Task: estimate the HSE06 result for ordered In0.25Al0.75As (space group Fmm2, No. 42).
Answer: calculated bandgap 2.2 eV

Q: What does r²SCAN+D3(BJ) give for CaZnTi4O8 (space group Amm2)?
A: The calculated bandgap is 0.0 eV.

Q: What does TASK give for NaInMoF6 (sodium indium molybdenum fluoride) (space group P312, No. 149) (in the NaInTiF6 lattice)?
A: The calculated bandgap is 0.0 eV.

Q: What does HSE06+D3 give for ordered Ga0.875Al0.125Te0.25Se0.75 (space group P3m1, No. 156)?
A: The calculated bandgap is 1.6 eV.

Task: estimate the HSE06+D3 result for N (space group R-3c, No. 167).
Answer: calculated bandgap 9.5 eV
When N2 (Pa-3) is measured, the optical gap is 8.5 eV (film, 6 K, VUV absorption).

Q: What does rVV10 give for C6H10Br2HgN2S4 (space group P-1, No. 2)?
A: The calculated bandgap is 2.5 eV.

Task: estimate the HSE06 result for BaMnBi2O8 (barium manganese bismuth oxide) (space group C2/m, No. 12).
Answer: calculated bandgap 2.4 eV

Q: What does HSE06 give for KSbF6 (space group R-3) (on the lattice of KUF6)?
A: The calculated bandgap is 7.5 eV.

Task: estimate the rev-vdW-DF2 result for Mo3P2 (molybdenum phosphide) (space group P4/mbm, No. 127).
Answer: calculated bandgap 0.0 eV

Q: What does DD-r²SCANH give for scheelite-type O4SiZr (external pressure of 16 GPa)?
A: The calculated bandgap is 7.2 eV.
In the lab, O4SiZr (body-centred tetragonal, I41/amd) at ambient pressure shows a band gap of 6.5 eV (approximate experimental value).

Task: estimate the RS-DDH+SOC result for C6H12S2 (space group P-1, No. 2).
Answer: calculated bandgap 5.0 eV

Q: What does MS1 give for ordered Mg0.5Cd0.5S0.5Te0.5 (space group R3m, No. 160)?
A: The calculated bandgap is 0.8 eV.

Task: estimate the GGA-PBEsol result for Br6K3Sb (space group Fm-3m, No. 225).
Answer: calculated bandgap 2.8 eV

Task: estimate the HSE06 result for the Nb-Mo compound NbMo8 (space group I4/mmm, No. 139).
Answer: calculated bandgap 0.0 eV

Q: What does r²SCAN give for CdS (space group R3m) (+3% uniaxial strain along [1-100])?
A: The calculated bandgap is 1.5 eV.
As measured, unstrained CdS (P63mc) has a band gap of 2.4 eV (295 K).

Q: What does HISS give for Pt2Se3TaTe3 (space group Cm, No. 8) (external pressure of 4 GPa)?
A: The calculated bandgap is 0.0 eV.

Q: What does Hartree-Fock give for CaSbO3 (space group C2/m)?
A: The calculated bandgap is 8.3 eV.

Task: estimate the r²SCAN0 result for InCuTiCl6 (indium copper titanium chloride) (space group P312, No. 149) ((0001) in-plane biaxial strain of +1.5%, no out-of-plane cell relaxation).
Answer: calculated bandgap 2.3 eV

Q: What does PBEsol+DMFT give for the Co-Pt-Ni compound CoPtNi6 (space group P-6m2, No. 187)?
A: The calculated bandgap is 0.0 eV.

Q: What does LDA give for N3PZn2 (space group Cmc2_1, No. 36)?
A: The calculated bandgap is 2.7 eV.
In experiments on it, the band gap is 3.8 eV (powder, 295 K, diffuse reflectance).

Task: estimate the r²SCAN result for K2HgSnS4 (potassium mercury tin sulfide) (space group C2, No. 5).
Answer: calculated bandgap 2.2 eV

Task: estimate the rev-vdW-DF2 result for C2CoNi4RuZn2 (space group I4/mmm, No. 139).
Answer: calculated bandgap 0.0 eV

Q: What does r²SCAN-L give for F6NO2Pt (space group Cmmm, No. 65) (ε_[010] = +1.6%, uniaxial)?
A: The calculated bandgap is 0.0 eV.

Task: estimate the r²SCAN result for TaS2 (tantalum sulfide) (space group R-3m, No. 166).
Answer: calculated bandgap 0.0 eV